{"formula": "cubic perovskite TiPbO3", "case": "optimized from Pm-3m input geometry", "xc": "PBE", "heat of formation [eV/atom]": -2.31, "observed": "TiPbO3 (distorted CaTiO3 type, P4mm): formation enthalpy = -286.5 kcal/mol, or -2.485 eV/atom (298 K)"}
{"formula": "HfSiN2O", "sg": "P2_1", "xc": "r2SCAN", "frequency of the lowest Γ-point optical mode (negative values denote imaginary frequencies) [cm^-1]": 113.0}
{"formula": "InGaSe2", "sg": "P63mc", "case": "-1.5% biaxial strain in the (0001) plane", "xc": "PET-OMat-S+D3(BJ) (machine-learned potential)", "energy relative to the unstrained structure [meV per atom]": 3.571, "mean in-plane stress σ∥ (positive = tensile) [GPa]": -1.452}
{"formula": "ordered In0.5Ga0.5P", "sg": "P3m1", "case": "under biaxial strain of +3% in the (0001) plane", "xc": "PBE", "electron band mass [m₀]": 0.16, "observed": "In0.5Ga0.5P (alloy, F-43m): electron mass = 0.092 m_e (film, optically detected cyclotron resonance)"}
{"formula": "Ga2ScYO6", "sg": "P-3m1", "xc": "CHGNet 0.3.0 (machine-learned potential)", "cell volume per atom [A^3/atom]": 12.1}
{"formula": "AlGaCu2O4", "sg": "P-3m1", "case": "+3% biaxial strain parallel to (0001), zero out-of-plane strain", "xc": "PBE", "nearest-neighbor distance averaged over all atoms [Å]": 1.918, "distance from copper to the closest atom in its first coordination shell [Å]": 1.885, "largest Cu–ligand distance in the first coordination shell [Å]": 1.890}
{"formula": "pyrochlore Ta2Cd2O7", "xc": "PBE", "electron band mass [m₀]": 0.32}
{"formula": "PtCoRu2Si8", "sg": "P2/m", "xc": "PET-OMat-S (machine-learned potential)", "cell volume per atom [A^3/atom]": 15.0}
{"formula": "Mo3NbS7Se", "sg": "P3m1", "case": "under biaxial strain of +1% in the (0001) plane", "xc": "rev-vdW-DF2", "theoretical band gap [eV]": 0.00}
{"formula": "Al4Mn4Sr3", "sg": "I-43m", "xc": "PBE", "largest single-site spin moment (m_max) [μ_B]": 2.710}
{"formula": "AlGaHfMoO8", "sg": "Cm", "xc": "GLLB-SC", "remark": "doubtful", "electron band mass [m₀]": 2.11}
{"formula": "Al3NPSb", "sg": "P3m1", "case": "+3% strain applied along the [11-20] axis", "xc": "PBEsol", "unit cell dimension a [Å]": 3.678, "cell length c [Å]": 9.635, "volumetric mass density [g cm⁻³]": 3.576, "nearest-neighbor distance averaged over all atoms [Å]": 2.169, "distance from aluminum to the closest atom in its first coordination shell [Å]": 1.861, "largest Al–ligand distance in the first coordination shell [Å]": 2.379}
{"formula": "CsCl-type AuTi", "xc": "PET-OMat-S (machine-learned potential)", "remark": "without LO-TO splitting", "ω_max(Γ) [cm^-1]": 136}
{"formula": "TiZrHfPb3O9", "sg": "P3m1", "xc": "revPBE", "cell volume per atom [A^3/atom]": 14.3}
{"formula": "AuNa3O", "sg": "Pm-3m", "xc": "PW91", "remark": "without LO-TO splitting", "ω_max(Γ) [cm^-1]": 347}
{"formula": "Ni3LuSr2O8", "sg": "P4/mmm", "xc": "r2SCAN", "largest single-site spin moment (m_max) [μ_B]": 1.100}
{"formula": "MnCo2TiO6", "sg": "R3", "xc": "PBE", "remark": "doubtful: it includes the strain energy of another functional's geometry", "heat of formation [eV/atom]": -1.71}
{"formula": "Al3Ni", "sg": "R-3m", "xc": "PBEsol", "cell volume per atom [A^3/atom]": 14.2}
{"formula": "CaKCO3F", "sg": "P-6m2", "xc": "PBE", "static relative permittivity": 8.8}
{"formula": "GaIn2ScO6", "sg": "R3", "case": "-3.6% biaxial strain parallel to (0001), zero out-of-plane strain", "xc": "SevenNet-l3i5 (machine-learned potential)", "frequency of the lowest Γ-point optical mode (negative values denote imaginary frequencies) [cm^-1]": 139.8}
{"formula": "B2 AuZn", "sg": "Pm-3m", "xc": "PBEsol", "remark": "without LO-TO splitting", "ω_max(Γ) [cm^-1]": 143}
{"formula": "Sc2Te2ClI", "sg": "P3m1", "xc": "PBE+D3(BJ)", "heat of formation [eV/atom]": -1.47}
{"formula": "SnWS4", "sg": "P-6m2", "case": "under biaxial strain of +1.2% in the (0001) plane", "xc": "HSE06", "theoretical band gap [eV]": 0.48}
{"formula": "GaIn3Se3S", "sg": "P3m1", "case": "under biaxial strain of +1.5% in the (0001) plane", "xc": "PBE+D3(BJ)", "unit cell dimension a [Å]": 3.977, "cell length c [Å]": 16.24, "volumetric mass density [g cm⁻³]": 5.099, "nearest-neighbor distance averaged over all atoms [Å]": 2.597, "distance from sulfur to the closest atom in its first coordination shell [Å]": 2.554, "largest S–ligand distance in the first coordination shell [Å]": 2.554}
{"formula": "SnCaF4", "sg": "P2_1", "xc": "PBE", "cell volume per atom [A^3/atom]": 18.0}
{"formula": "Si4C3Ge", "sg": "Amm2", "case": "+1.6% uniaxial strain along [010]", "xc": "PBEsol", "cell volume per atom [A^3/atom]": 12.6}
{"formula": "Pa3Sb4", "sg": "I-43d", "case": "-1% uniaxial strain along [110]", "xc": "r2SCAN", "cell volume per atom [A^3/atom]": 27.2}
{"formula": "Hg3Cd5S7Se", "sg": "R3m", "xc": "revPBE+D3(BJ)", "remark": "doubtful: it includes the strain energy of another functional's geometry", "heat of formation [eV/atom]": -0.47}
{"formula": "W2MoSi6", "sg": "C2/m", "case": "-1% biaxial strain in the (010) plane", "xc": "r2SCAN", "largest Si–ligand distance in the first coordination shell [Å]": 2.619, "lattice strain perpendicular to the (010) planes [%]": 0.506}
{"formula": "HgMgSeTe", "sg": "P3m1", "xc": "PET-OMat-S (machine-learned potential)", "frequency of the lowest Γ-point optical mode (negative values denote imaginary frequencies) [cm^-1]": 32.96}
{"formula": "MoSeTe", "sg": "P6_3mc", "case": "under biaxial strain of -0.8% in the (0001) plane", "xc": "GLLB-SC", "theoretical band gap [eV]": 0.95}
{"formula": "FeMnPtNi", "sg": "Pmmm", "case": "+2% biaxial strain in the (001) plane", "xc": "PBEsol", "cell volume per atom [A^3/atom]": 12.5}